DFT results

When P substituting for S (next to 1 Mo and 2 Ta) in a sheet of TaMoS4 (6.25% P) is calculated with optB86b-vdW, the density of states N(E) averaged over approximately EF ± 0.4 eV is 0.498 states/eV per atom.

When NbYO4 in P21 is calculated with PBE, the hole conductivity effective mass (directional harmonic mean) is 1.982 m_e, the VRH shear modulus G is 69.89 GPa and the Young's modulus E in the Hill approximation is 178.1 GPa.

When a neutral missing tellurium atom (next to 2 In and 4 Li) in InLiTe2 in P4/mmm (supercell of 32 atoms) is calculated with PBEsol (remark: doubtful), the density of states N(E) averaged over approximately EF ± 0.4 eV is 0.363 states/eV per atom.

When nitrogen on the sulfur site (site 1 of 2) in ordered PbS0.75Se0.25 in P4/mmm (1 out of 12) is calculated with MACE-MPA-0 (machine-learned potential), the ΔE_sub is 2.94 eV.

When nitrogen on the oxygen site (site 3 of 3) in thortveitite-type In2Ge2O7 in C2/m (1 out of 21) is calculated with mBJ, the cell spin magnetic moment is 1 Bohr magnetons and the maximum atom-resolved spin moment is 0.625 Bohr magnetons.

When iron on the cobalt site (4-fold site) in Co3O4 in Fd-3m (1 out of 12) is calculated with PBE, the ΔE_sub is -0.30 eV.

When NiCoSi4 in P4/nmm is calculated with PBEsol, the formation energy per atom is -0.55 eV per atom.

We ran PET-OMAD-S (machine-learned potential) on neutral antisite niobium on the titanium sublattice in NbTiSi4 in Amm2 (30-atom supercell, referenced to the pure elements) and found that its ΔEf is 0.45 eV.

We ran PBEsol on ordered CdS0.5Se0.5 in P3m1 and found that its unit-cell edge length a is 4.216 Å and its c lattice constant is 6.883 Å.

We ran LDA on ordered PbTe0.75Se0.25 in Pm-3m (remark: doubtful: it includes the strain energy of another functional's geometry) and found that its mixing energy relative to PbTe and PbSe in the Fm-3m structure is 24.36 meV per atom.

When a two-dimensional crystal of ordered GaSe0.5S0.5 in P-3m1 (1-layer-thick film) is calculated with HSE06@PBE (remark: doubtful), the E_vac − E_VBM is 6.42 eV.

We ran PBE+D3(BJ) on phosphorus on the selenium site (site 1 of 4) in MoW2NbSe8 in Imm2 (6.25% P doping) (remark: doubtful) and found that its density of states N(E) averaged over approximately EF ± 0.4 eV is 0.370 states/eV per atom.

When vanadium on the tantalum site in TaTiZrN3 in P3m1 (1 out of 4) is calculated with vdW-DF-C09 (remark: doubtful: it includes the strain energy of another functional's geometry), the ΔE_sub is -0.10 eV.

When Ni6ScC2TeS in Pm is calculated with PBE (remark: doubtful: it includes the strain energy of another functional's geometry), the mixing energy relative to ScNi6C2Te2 and ScNi6C2S2 in the Pm structure is 5.358 meV per atom.

When InAlPAs in R3m is calculated with PBEsol, the formation energy per atom is -0.31 eV per atom.

When Te substituting for P in Al2AsP in P-4m2 (1 in 8) is calculated with r2SCAN+SOC (remark: doubtful: it includes the strain energy of another functional's geometry), the ΔE_sub is 1.70 eV.

When a neutral missing silicon atom (site 8 of 8) in ordered Sn0.1Ge0.1Si0.8 in R3m (30-atom supercell, referenced to the pure elements) is calculated with LDA (remark: doubtful: it includes the strain energy of another functional's geometry), the ΔEf is 2.97 eV.

When a neutral missing hafnium atom in a sheet of HfSTe (36-atom supercell, referenced to the pure elements) is calculated with SevenNet-0 (machine-learned potential), the ΔEf is 3.45 eV.

We ran B3LYP on a neutral missing bismuth atom (site 2 of 3) in alpha-Bi2SeO5 in Aem2 (supercell of 32 atoms) (remark: doubtful) and found that its calculated largest energy gap near the Fermi level is 2.172 eV.

We ran PET-OMat-S (machine-learned potential) on a two-dimensional crystal of ordered MoSe0.5S0.5Te and found that its mean 2D Young's modulus is 85.54 N/m.

We ran LDA on ordered LiTa0.75Nb0.25O3 in R3 (remark: doubtful: it includes the strain energy of another functional's geometry) and found that its formation energy per atom is -3.04 eV per atom.

When a (110)-oriented surface of white tin (Sn) (6.2 Å thick film) is calculated with LDA (VWN) (remark: doubtful: it includes the strain energy of another functional's geometry), the E_surf is 0.80 J/m2. Experiment gives Sn (I41/amd) a mean surface energy of 0.685 J/m² (solid-vapour, at the melting point).

When the (010) surface of FeSbS in P21/c (11.7 Å film) is calculated with PBE (remark: doubtful: it includes the strain energy of another functional's geometry), the E_surf is 0.89 J/m2.

We ran r2SCAN on NbTiSiGe in Cm and found that its formation energy per atom is -0.42 eV per atom.

We ran PBEsol on Sn2Ge3Si7 in P3m1 and found that its unit-cell edge length a is 3.998 Å and its c lattice constant is 19.75 Å.

We ran PBE on the (110) surface of ZnTe in F-43m (10.9 Å film) and found that its E_vac − E_VBM is 5.19 eV. When the (110) surface of ZnTe (F-43m) is measured, the ionisation energy is 5.76 eV ((110) face).

When a neutral missing nitrogen atom (site 5 of 6) in GaIn2N3 in P3m1 (supercell of 36 atoms) is calculated with PBE+D3(BJ), the calculated largest energy gap near the Fermi level is 0.397 eV and the calculated HOMO-LUMO energy gap ΔEHL is 0.000 eV.

We ran PBE on W3Ag5 in Im-3m and found that its mass per unit volume is 13.36 g/cm3, its mean nearest-neighbor separation is 2.803 Å, its unit-cell edge length a is 6.472 Å and its average nearest-neighbor distance around Ag (CN = 8) is 2.803 Å.

When a two-dimensional crystal of ordered PtS0.5Se1.5 in Pm (1-layer-thick film) is calculated with r2SCAN+rVV10 (remark: doubtful), the E_vac − E_VBM is 5.95 eV.

We ran HSEsol on a (10-10)-oriented surface of lonsdaleite (C) (4.3-Å-thick slab passivated with hydrogen) and found that its electron affinity (EA) is 0.85 eV.

We ran PBE+U on a (100)-oriented surface of ordered Hf0.5Ti0.5O2 in C2/m (6.1 Å thick film) (remark: doubtful: it includes the strain energy of another functional's geometry) and found that its E_surf is 1.56 J/m2.

We ran SevenNet-0 (machine-learned potential) on bismuth on the silicon site in sinoite (Si2N2O) (1 out of 12) and found that its ΔE_sub is 6.41 eV.